Calculated properties

Formula	Space group	Case	experiment	Theory	Remark	Atomic volume [Å³/atom]
Ag1 Pt4	#12	-	-	HSE06	-	15.5
C1 N4 Nb4 Ta1	#187	-	-	PBEsol	-	10.8
Ca2 Te4 Th1	#65	-	-	r2SCAN+D3(BJ)-ATM	-	36.4
Ba2 Co3 S5	#65	-	-	PBEsol	not the ground state; doubtful: it relaxed to a cell whose proportions differ from the given one's by over 8%	21.9
Be2 S4 Se1 Zn3	#119	-	-	r²SCAN	-	18.0
AgGa4AlTe8	P-42m	-	-	HISS+SOC	-	31.2
K2AgIrCl6	P-3m1	-	-	r²SCAN	-	27.8
N2 O1 Ta1 Y1	#26	-	-	r²SCAN	-	12.6
TaMo2Mn	Immm	-	-	r2SCAN+rVV10	-	14.9
Al1 B1 P2	#160	+2% uniaxial strain along [0001]	-	PBEsol	-	16.0
F1 H1 O1	#19	at 3 GPa	-	r2SCAN+D3(BJ)	-	8.1
Mo2 Ru4 Si1 Ti5	#139	-	-	PBEsol	-	14.2
PtAs2O2	R-3m	at 3 GPa	-	rVV10	-	16.2
Mg2STe	P3m1	-	-	PET-MAD-S 1.6 (machine-learned potential)	-	27.8
Hg1 Na1 S4 Sb1	#82	-	-	r2SCAN+SOC	-	29.3
Al2 S1 Se2	#44	-	-	PET-OMAD-S (machine-learned potential)	-	23.6
SnZrSi2O7	C2	-	-	optB88-vdW	-	13.1
Pd1 Pt1 Sr2	#160	-	-	MS0	-	33.4
H4 S1 Se3 Sr2	#8	-	-	PET-MAD-S 1.6+D3(BJ) (machine-learned potential)	-	23.6
ordered AlSb0.25As0.75	#221	-	-	r²SCAN	-	19.6
CdZrZn	P4/nmm	-	-	SOGGA11	-	20.8
Al1 Ca1 Pt1	#189	-	Al1 Ca1 Pt1 (Pnma): volume 19.82 Å³/atom (293 K, diffraction)	HSE06	-	19.8
F1 Na3 Te1	#221	-	-	WC	-	20.7
ordered Sn0.2Ge0.1Si0.7	#160	-	-	PBEsol	-	22.9
half-Heusler CdCuSb	-	-	-	LDA	-	19.7
In1 Ni1 Zr2	#123	-	-	AM05	-	18.4
ordered Al0.75In0.25Se	#221	+1.6% uniaxial strain along [110]	-	r²SCAN	-	21.7
Ni6 Ti1 Zn1	#65	-	-	HISS	-	11.1
B5 N4 P1	#119	-	-	r²SCAN	-	6.9
CsMgAgSe2	Cmme	-	-	HSE06	-	31.3
Cu2 Ge1 Se2 Te1	#44	-	-	r²SCAN	-	23.2
In3AlSbAs3	Amm2	-	-	PBEsol	-	28.4